DFT results

According to GGA-PBEsol, molybdenum phosphide (P$\bar{6}$m2, No. 187) (uniaxial strain ε = +1.6% along [0001]) has a phonon-limited in-plane resistivity ρ$_{ab}$ at room temperature of 11.91 micro-ohm cm, a c-axis ρ$_e$-ph at room temperature of 8.635 micro-ohm cm, an electron-phonon coupling parameter of 0.277 and an electronic mean free path at room temperature of 10.91 nm.

According to DFT-LDA, PbSb2O6-type SrSb2O6 (P-31m) has an effective mass of electrons of 0.39 m₀.

According to PET-OMAD-S (machine-learned potential), Pb2SnSTe2 (P-3m1) has a K$_0$ of 47 GPa.

At the GGA-PBEsol level, HfSiC$_2$ (P3m1, No. 156) (uniaxial strain ε = -1.6% along [1$\bar{1}$00]) shows an aggregate compressional wave velocity V$_P$ of 5.862 km/s, a transverse sound velocity v$_t$ of the polycrystalline aggregate of 2.830 km/s and a θ$_D$^el of 403.1 K.

According to DFT-LDA, MgZnTe2 (P3m1) has a mean atomic volume of 29.4 Å³/atom.

At the PET-MAD-S 1.6 (machine-learned potential) level, MoSiC$_2$ (R3m, No. 160) (remark: without LO-TO splitting) shows an ω$_{max}$(Γ) of 766 cm⁻¹.

In the lab, Mg2Si (Fm-3m) shows a volume of 21.22 Å³/atom (diffraction). At the GGA-PBEsol level, beta-magnesium silicide shows a mean atomic volume of 21.0 Å³/atom.

Experimentally, Ta (Im-3m) has a density of 16.6 g/cm³ (cubic) and a = 3.3 Å (bcc, bulk). At the GGA-PBEsol level, bcc tantalum shows a density of 17.01 g/cm^3, an average nearest-neighbor distance ⟨d$_{NN}$⟩ of 2.842 Å, a unit cell dimension a of 3.281 Å and a mean distance d$_{avg}$ of the 8 nearest atoms from the Ta site of 2.842 Å.